TaRuAu (I4mm)
functional: HSE06 hybrid DFT
calculated band gap: 0.35 eV

TaNbSn(1 0 0) slab (I4mm), slab thickness = 5.3 Å
functional: HISS+SOC
work function: 3.86 eV

Ta$_{2}$Ir$_{2}$AlSb(1 1 0) slab (I-42d), slab thickness = 6.4 Å
functional: HSEsol
work function: 4.55 eV

Cd$_{2}$ZnSe$_{3}$(11-20) slab (P3m1), slab thickness = 4.2 Å
functional: HSE06 hybrid DFT
calculated band gap: 2.93 eV
measured: bulk Cd2ZnSe3 (alloy, P63mc): band gap = 1.99 eV (295 K, photoluminescence)

Ag$_{2}$PbBr$_{4}$(1 1 0) slab (C2/m), slab thickness = 12.7 Å
functional: HISS
calculated smallest direct gap: 3.939 eV

Pt4CuAg (I-4m2)
functional: HSEsol+SOC
calculated band gap: 0.00 eV

Hg5SSeTe3 (No. 8), neutral S-on-Te antisite defect (site 2 of 3), 30-atom cell, from the pure elements
functional: r2SCAN meta-GGA
formation energy: 0.04 eV

Sn3S5Se (P31m), sheet, 1 layer
functional: rVV10
remark: doubtful
electron affinity: 5.41 eV

EuVO4 (I41/a), (001) surface, 11.3 Å film
functional: r2SCAN meta-GGA
surface energy: 0.79 J/m2

MgMnAu$_{2}$(1 1 0) slab (Fm-3m), slab thickness = 6.8 Å
functional: r2SCAN meta-GGA
net magnetic moment: 1.15 μB/atom

Ti$_{8}$C$_{3}$N$_{5}$ (P-1), neutral antisite N on the C sublattice (site 2 of 2), 32-atom supercell, referenced to the pure elements
functional: PET-MAD-S 1.6 (machine-learned potential)
formation energy: -1.64 eV

chalcostibite CuSbS2 (Pnma), Ru substituting for Cu, 1 in 8
functional: r2SCAN meta-GGA
substitution energy: 1.90 eV